1. La16CuO16Se3S8 (#8): r²SCAN shear modulus G 35 GPa, E 92 GPa
2. ordered Hf0.875Ti0.125O2 (#225), compare: mixture: LDA against the same mixture relaxed again formation energy with respect to competing phases (LDA) 96 meV per atom
3. CrGe15Te8Se8 (P1): HSE06 calculated VBM–CBM gap 0.9 eV
4. AgCuZnSiTe4 (#82): HSE06 calculated direct band gap 1.65 eV, calculated band gap with SOC 1.44 eV
5. ferroelectric orthorhombic hafnium(IV) oxide, He in an interstitial position (He(i)): r²SCAN He binding energy (one added atom) -1.81 eV, relaxation volume of one He interstitial 4.0 Å^3, Δμ_tot of the cell upon incorporation of a single He atom 0.00 μB
6. FeSb2Se4 (R-3m), (0001) surface: r²SCAN+rVV10 ionisation energy 4.9 eV
7. CrNi5 (C2/m): r²SCAN+rVV10 shear modulus G 106 GPa, E 272 GPa
8. gamma-Nb4N3 (#139): PBEsol E_f -1.2 eV per atom
9. Ba3Fe3NbSi2O14 (#150): r²SCAN+U stabilisation energy of non-collinear magnetic order with respect to the lowest-energy collinear order 1.6 meV per magnetic atom, frozen-geometry noncollinear (NCL) energy gain 2.0 meV per magnetic atom, E(trial's own order) − E(lowest order found, collinear or not) 2.8 meV per magnetic atom, energy of the FM state above the lowest magnetic order (collinear or noncollinear) 24 meV per magnetic atom
10. PbSn3O5 (P21): HSE06 calculated direct band gap 0.24 eV, calculated band gap with SOC 0.26 eV
11. Pd2Te3 (#166), (0001) surface plane: RPBE Ead of O using RPBE 1.97 eV, DFT-RPBE CO adsorption energy -0.01 eV, ΔE_O* − ΔE_CO* from RPBE 1.984 eV
12. Ti2WIn (#225), (331) surface plane: r²SCAN E_vac − EF 4.3 eV
13. ScSe3 (#11), (10-3) surface plane: r²SCAN+rVV10 E_vac − EF 5.8 eV
14. Pb7MnZr8O24 (#6): PBEsol shear modulus G 63 GPa, E 163 GPa
15. CuZn2AlS4 (#121): r²SCAN+rVV10 average volume per atom 19 Å^3/atom
16. Ca3NiSn3 (#12): r²SCAN shear modulus G 30 GPa, E 75 GPa
17. NaSr3TaO6 (R-3c): r²SCAN+U ΔSCF, scaled to measurement predicted lowest Ce³⁺ 4f → 5d excitation energy 3.08 eV
18. KNaMg2Si4O10F2 (C2/m): r²SCAN E_f -3.1 eV per atom
19. SrPd2Ga2 (#129), (113) surface plane: r²SCAN specific surface energy 1.0 J m-2
20. PbCeN (P4/nmm), (001) surface: r²SCAN specific surface energy 0.6 J m-2
21. Sc3InS (#62), (111) surface plane: r²SCAN+rVV10 specific surface energy 1.4 J m-2
22. Ag3Hg2Ga3Te8 (#81): HSE06 calculated VBM–CBM gap 0.8 eV
23. Tb2Er3Si4 (#14): r²SCAN (remark: 4f moments left out; the magnetic order is undecided) net magnetic moment μ 0.1 μB per atom
24. inverse spinel nickel gallium oxide (#74): r²SCAN+U calculated VBM–CBM gap 2.0 eV; vs measured: NiGa2O4 (alloy, Fd-3m): band gap = 3.8 eV (film, spectroscopic ellipsometry)
25. tetragonal pentavanadium trisilicide: PBEsol ρ 5.56 g cm⁻³, E_hull (compound itself excluded from the hull) -69 meV per atom, electronic DOS g(EF) 0.63 per eV per atom; vs measured: density = 5.33 g/cm³ (tetragonal, W5Si3 type, high-temperature phase)
26. Ga2Si2O7 (#12): DD-RSH-CAM with spin-orbit coupling calculated DD-RSH-CAM direct–fundamental gap difference Eg,dir − Eg 0.04 eV
27. Fe6GaAl5 (#12), (20-3) surface plane: r²SCAN specific surface energy 1.9 J m-2
28. Fe2Si (P-3m1): r²SCAN ρ 7.33 g cm⁻³, E_hull (compound itself excluded from the hull) 28 meV per atom, atomization energy per atom 4.87 eV per atom, electronic DOS g(EF) 0.27 per eV per atom; vs measured: Fe2Si (phase not stated): density = 7 g/cm³
29. Sc5Pd2Ga5 (#71): r²SCAN net magnetic moment μ 0.0 μB per atom
30. Mn3CuAl4 (#47): r²SCAN shear modulus G 74 GPa, E 179 GPa
31. RbCuPtSe5 (#11): the study of doping limits (r²SCAN+rVV10, against HSE06's band edges) CBM energy minus n-type Fermi-level pinning energy 0.94 eV, p-type pinning energy relative to the VBM 0.88 eV
32. Zn3Te2Se (Cc), interstitial B: r²SCAN+rVV10 B binding energy (one added atom) -3.97 eV, relaxation volume of one B interstitial 20.7 Å^3, Δμ_tot of the cell upon incorporation of a single B atom 1 μB